Simulation summary

NiO2 (#186) (ε_biax = +1.5% in the (0001) plane) was studied in optB86b-vdW+U, where its volume equals 10 Å³/atom.
Within DFT (PBEsol), ordered CsSnCl2.5I0.5 (#38) (ε_biax = -1% in the (001) plane) is found to have a volume of 35 Å³/atom.
Within SCAN+rVV10, BAlAs2 (Pmm2) is found to have a volume of 18 Å³/atom.
AuNbF6 (#225) was studied in PBE0, where its volume equals 22 Å³/atom.
Within DFT (r2SCAN), LaO (I-43m) is found to have a volume of 26 Å³/atom.
Within PET-OMat-S (machine-learned potential), ScHfSb (#129) is found to have a volume of 23 Å³/atom.
ordered W1.5Mo1.5Al (#115) was studied in DFT (PBEsol), where its volume equals 15 Å³/atom.
Within r²SCAN+D3(BJ), ordered AlSCl0.5Br0.5 (#8) is found to have a volume of 25 Å³/atom.
Within MACE-MPA-0 (machine-learned potential), GaAlBSbP2 (C2) is found to have a volume of 20 Å³/atom.
LaNi3Cu2 (#65) was studied in SG4, where its volume equals 14 Å³/atom.
Y2ZnAl (#71) was studied in SG4, where its volume equals 22 Å³/atom.
Within DFT (PBEsol), Cr3Si-type Nb3Rh (ε_biax = +2% in the (111) plane) is found to have a volume of 17 Å³/atom. Measurements on unstrained Nb3Rh (Pm-3n) find a volume of 16.73 Å³/atom (diffraction).
Within SevenNet-l3i5 (machine-learned potential), ZnSnAsSb (#160) is found to have a volume of 29 Å³/atom.
Within B3LYP, stannite-type CuMn2InSe4 is found to have a volume of 26 Å³/atom.
MgS (F-43m) was studied in OFR2, where its volume equals 22 Å³/atom. When MgS (Fm-3m) is measured, the volume is 17.61 Å³/atom (diffraction).
ZnTiF6 (Fm-3m) (-1.5% biaxial strain in the (001) plane) was studied in MS-PBEl, where its volume equals 15 Å³/atom.
MoPd (#51) was studied in HISS, where its volume equals 15 Å³/atom.
Within SCAN+rVV10, RbCdBiI6 (#149) (under 6 GPa) is found to have a volume of 36 Å³/atom.
Within DFT (LDA), CuPt-ordered InAs0.5Sb0.5 is found to have a volume of 30 Å³/atom.
AgZnHgI5 (#1) was studied in DFT (PBEsol), where its volume equals 40 Å³/atom.
TiRh7 (Fm-3m) (+2% biaxial strain in the (001) plane) was studied in hybrid DFT (HSE06), where its volume equals 14 Å³/atom.
Within DFT (r2SCAN), Cu2PS4 (#121) (ε_biax = +1.2% in the (001) plane) is found to have a volume of 19 Å³/atom.
GeS2 (#152) was studied in HISS, where its volume equals 23 Å³/atom. Experimentally, GeS2 (I-42d) has a volume of 22.88 Å³/atom (diffraction).
ordered AgGe0.5Sn0.5 (#123) was studied in SCAN+rVV10, where its volume equals 19 Å³/atom.